Simulation summary

Gd3RuO7 [Cmcm, No. 63], -0.75% biaxial strain in the (010) plane; PET-OMat-S (machine-learned potential); volume: 13.3 Å³/atom [observed: unstrained Gd3RuO7 (Cmcm): volume = 13.11 Å³/atom (diffraction)]